Compound & Space group & System & Functional & Volume [Å³/atom] & experiment \\
\hline
tetragonal ordered Mg$_{0.5}$Zn$_{0.5}$O & P$\bar{4}$m2 & -1.6% biaxial strain in the (100) plane & rigid-ion Morse (force field) & 11.7 & - \\
rock salt lanthanum monoantimonide & Fm$\bar{3}$m & -3% biaxial strain in the (001) plane & PET-OMat-S (machine-learned potential) & 33.3 & unstrained LaSb (Fm-3m): volume 34.35 Å³/atom (diffraction) \\
cubic boron nitride & F$\bar{4}$3m & +1.2% uniaxial strain along [110] & non-SCC DFTB (tight binding) & 6.4 & unstrained BN (F-43m): volume 5.91 Å³/atom (diffraction) \\
O3-NaScO$_2$ & R$\bar{3}$m & - & PET-OMAD-S (machine-learned potential) & 11.6 & volume 11.77 Å³/atom (diffraction) \\
tetragonal ordered Al$_{0.5}$Ga$_{0.5}$P & P$\bar{4}$m2 & - & PBEsol+D3(BJ) & 20.1 & - \\
tetragonal ordered NaMg$_{0.25}$Zn$_{0.75}$As & I$\bar{4}$2m & - & DFT (PBEsol) & 20.6 & - \\
antiperovskite La$_3$InN & - & - & AM05 & 26.5 & volume 26.96 Å³/atom (diffraction) \\
trigonal In$_2$GaP$_3$ & P$\bar{3}$m1 & - & DFT (PBEsol) & 19.0 & - \\
LaScO3 & P-6m2 & - & PET-OMAD-S (machine-learned potential) & 18.6 & LaScO3 (Pnma): volume 13.31 Å³/atom (diffraction) \\
diamond (carbon) & - & - & PET-OMat-S (machine-learned potential) & 5.7 & volume 5.67 Å³/atom (303 K, diffraction) \\
tetragonal AlBAs$_2$ & P$\bar{4}$m2 & - & DFT (PBEsol) & 18.0 & - \\
NaCl-type lanthanum monosulphide & - & - & r2SCAN meta-GGA & 25.5 & volume 24.24 Å³/atom (diffraction) \\
rock salt columbium carbide & - & -0.8% biaxial strain in the (111) plane & DFT (PBEsol) & 10.9 & unstrained NbC (Fm-3m): volume 11.16 Å³/atom (diffraction) \\
rock salt strontium monotelluride & Fm$\bar{3}$m & -3% uniaxial strain along [001] & DFT (PBEsol) & 35.3 & - \\
InAlP2 & P3m1 & +1.6% biaxial strain in the (0001) plane & DFT (PBEsol) & 23.4 & - \\
hexagonal AgSn$_3$ & P$\bar{6}$m2 & - & DFT (PBEsol) & 23.8 & - \\
rock salt lithium bromide & - & - & LAK & 20.8 & volume 20.81 Å³/atom (diffraction) \\
Li & Im-3m & started as I-43d & r2SCAN meta-GGA & 21.0 & volume 21.61 Å³/atom (293 K, diffraction) \\
orthorhombic ordered Zr$_{0.5}$Ti$_{1.5}$N & Amm2 & - & PET-OMat-S (machine-learned potential) & 13.4 & - \\
cubic Zn$_4$Te$_3$O & P$\bar{4}$3m & - & PET-OMat-S (machine-learned potential) & 24.3 & - \\
orthorhombic ordered Si$_{0.5}$Ge$_{0.5}$ & Pmma & -1% biaxial strain in the (001) plane & LAK & 21.8 & - \\
rock salt potassium iodide & - & - & AM05 & 45.3 & volume 44.09 Å³/atom (diffraction) \\
rock salt strontium monosulfide & - & -1% uniaxial strain along [001] & LAK & 27.8 & unstrained SrS (Fm-3m): volume 27.14 Å³/atom (diffraction) \\
defect chalcopyrite mercury selenogallate & - & - & DFT (PBEsol) & 25.3 & - \\